Simulation summary

Task: estimate the HSE06 result for antifluorite Mg<sub>2</sub>Si (-1.5% uniaxial strain parallel to [110]).
Answer: calculated band gap 0.50 eV
Experiment gives unstrained Mg2Si (Fm-3m) a band gap of 0.77 eV (extrapolated to 0 K).

Task: estimate the SCAN result for MoSi3C4 (space group P3m1) (remark: doubtful: it includes the strain energy of another functional's geometry).
Answer: energy of formation -0.02 eV/atom

Q: What does PBEsol give for YAgO<sub>2</sub> (space group P6<sub>3</sub>/mmc, #194)?
A: The calculated smallest direct gap is 2.856 eV.

Task: estimate the PW91 result for B1 LiCl (remark: doubtful).
Answer: hole mass (harmonic mean over directions) 1.141 m_e

Task: estimate the PBE+D3 result for ordered In<sub>0.5</sub>Ga<sub>0.5</sub>N (space group R3m, #160) (+0.5% uniaxial strain parallel to [0001]) (remark: doubtful: the gap is so narrow that the bands may be crossed or inverted).
Answer: calculated smallest direct gap 0.112 eV
In the lab, In0.5Ga0.5N (alloy, wurtzite, P63mc) shows a band gap of 1.75 eV (film, 295 K, optical absorption).

Q: What does SevenNet-0 (machine-learned potential) give for NiAs-type SnCu (space group P63/mmc) (+2% uniaxial strain along [0001], other dimensions held)?
A: The energy relative to the unstrained cell is 2.557 meV/atom and the uniaxial stress, positive in tension is 2.131 GPa.

Q: What does r2SCAN give for hexagonal close-packed Ag (+0.5% isotropic strain within the (0001) plane)?
A: The lowest optical phonon at the zone centre (negative if imaginary) is 69.45 cm⁻¹.

Q: What does PET-OMAD-S (machine-learned potential) give for hexagonal close-packed Y?
A: The volume is 31.3 Å³/atom.
In the lab, Y (P63/mmc) shows a volume of 33.01 Å³/atom (diffraction).

Task: estimate the PBEsol result for α-Zr<sub>2</sub>N<sub>2</sub>S (pressure: 4 GPa).
Answer: lowest optical phonon at the zone centre (negative if imaginary) 165.1 cm⁻¹, mean lattice thermal conductivity at 300 K 18.70 W/(m K), lattice thermal conductivity across the c axis at 300 K 22.15 W/(m K), lattice thermal conductivity along the c axis at 300 K 11.81 W/(m K) and mean lattice thermal conductivity at 300 K with a single isotope of each element 19.78 W/(m K)

Task: estimate the PBEsol result for NiRhAl<sub>2</sub> (space group P4/mmm, #123).
Answer: bulk modulus 190 GPa

Task: estimate the PBEsol result for dolomite (CaMgC<sub>2</sub>O<sub>6</sub>).
Answer: lowest optical phonon at the zone centre (negative if imaginary) 151.2 cm⁻¹, mean lattice thermal conductivity at 300 K 6.938 W/(m K), lattice thermal conductivity across the c axis at 300 K 7.378 W/(m K), lattice thermal conductivity along the c axis at 300 K 6.060 W/(m K) and mean lattice thermal conductivity at 300 K with a single isotope of each element 6.986 W/(m K)
Experiment gives it a thermal conductivity of 5.51 W/(m K) (dolomite, 293 K), a thermal conductivity of 4.7 W/(m K) (dolomite, single crystal, in the basal plane, 298 K) and a thermal conductivity of 4.3 W/(m K) (dolomite, single crystal, along c, 298 K).

Q: What does PBEsol give for ThCr2Si2-type YIr<sub>2</sub>Si<sub>2</sub>?
A: The energy of formation is -1.13 eV/atom.

Task: estimate the PET-OMAD-S (machine-learned potential) result for BeZn<sub>2</sub>Cu<sub>3</sub> (space group P-3m1, #164).
Answer: volume 11.5 Å³/atom

Q: What does PBE give for B2 IrAl (space group Pm-3m) (at 5 GPa) (remark: doubtful)?
A: The density of states within about 0.2 eV of the Fermi level is 0.271 states/eV per atom.

Q: What does PBE+D3 give for cubic BAs (+1.2% uniaxial strain parallel to [111])?
A: The volume is 13.9 Å³/atom.
Experimentally, unstrained BAs (F-43m) has a volume of 13.63 Å³/atom (diffraction).

Q: What does LDA give for Ti<sub>2</sub>RuCu (space group P4/mmm, #123)?
A: The energy of formation is -0.39 eV/atom.

Q: What does PBE0 give for SiGe (space group P-6m2) (+1.2% biaxial strain in the (0001) plane)?
A: The calculated band gap is 1.62 eV.
Experimentally, Si0.5Ge0.5 (alloy, amorphous) has an optical gap of 1.43 eV (film, hydrogenated a-Si,Ge:H, about 50 at.% Ge, magnetron sputtered, Tauc plot).

Q: What does PBE give for rocksalt CsF (space group Fm-3m, #225) (pressure: 3 GPa) (remark: without LO-TO splitting)?
A: The top optical phonon is 138 cm-1.
Measurements on CsF (Fm-3m) find a highest zone-centre phonon of 127 cm⁻¹ (film, far-infrared transmission).

Task: estimate the r2SCAN result for CsCl-type CsI (space group Pm-3m).
Answer: volume 49.1 Å³/atom
In the lab, CsI (Pm-3m) shows a volume of 47.62 Å³/atom (diffraction).

Task: estimate the PBEsol result for Cd4Se3S (space group Cm).
Answer: mean distance from Se to its 4 nearest neighbours 2.631 Å and mean distance from S to its 4 nearest neighbours 2.550 Å

Q: What does PBE+D3 give for Au (space group Fm-3m, #225) (pressure: 4 GPa)?
A: The volume is 16.8 Å³/atom.
In the lab, Au (Fm-3m) at ambient pressure shows a volume of 16.96 Å³/atom (diffraction).

Task: estimate the LDA result for MoTaC<sub>2</sub> (space group P-3m1, #164) (fixed MoVC<sub>2</sub> cell).
Answer: density of states within about 0.2 eV of the Fermi level 0.509 states/eV per atom and mean Fermi velocity 4.273 10⁵ m/s

Q: What does PBEsol give for BaGe (space group Cmcm, #63)?
A: The bulk modulus is 33 GPa.

Task: estimate the PET-MAD-S 1.6 (machine-learned potential) result for ordered Mg<sub>0.5</sub>Zn<sub>0.5</sub>O (space group P-6m2, #187) (-1% isotropic strain within the (0001) plane).
Answer: volume 11.0 Å³/atom

Task: estimate the PBEsol result for InBPSb (space group P3m1, #156).
Answer: lowest optical phonon at the zone centre (negative if imaginary) 54.80 cm⁻¹, mean lattice thermal conductivity at 300 K 32.76 W/(m K), lattice thermal conductivity across the c axis at 300 K 37.89 W/(m K), lattice thermal conductivity along the c axis at 300 K 22.50 W/(m K) and mean lattice thermal conductivity at 300 K with a single isotope of each element 33.45 W/(m K)

Task: estimate the PBEsol+SOC result for ordered MoAs<sub>0.5</sub>P<sub>0.5</sub> (space group P-6m2, #187).
Answer: density of states within about 0.2 eV of the Fermi level 0.431 states/eV per atom and mean Fermi velocity 5.666 10⁵ m/s

Task: estimate the r2SCAN result for hexagonal CrSi<sub>2</sub>.
Answer: volume 11.6 Å³/atom
When CrSi2 (P6422) is measured, the volume is 12.02 Å³/atom (diffraction).

Task: estimate the PBEsol result for ordered Hf<sub>0.25</sub>Ti<sub>0.75</sub>N (space group P4/mmm, #123).
Answer: lattice constant a 3.043 Å, lattice constant c 8.577 Å, density 7.907 g/cm³ and mean distance to the nearest neighbour 2.087 Å

Q: What does LDA give for AlB2-type VB2 (space group P6/mmm) (at 10 GPa)?
A: The density of states within about 0.2 eV of the Fermi level is 0.367 states/eV per atom and the mean Fermi velocity is 5.355 10⁵ m/s.

Q: What does GLLB-SC give for Na<sub>2</sub>Te (space group Fm-3m, #225) (under biaxial strain of -2.4% in the (001) plane, other dimensions fixed)?
A: The mean electron mass is 0.27 m_e.

Task: estimate the rSCAN result for RuIrNiAl3 (space group P4mm).
Answer: calculated band gap 0.00 eV

Q: What does PW91 give for BaGa<sub>2</sub>H<sub>2</sub> (space group P-3m1, #164)?
A: The density of states within about 0.2 eV of the Fermi level is 0.051 states/eV per atom.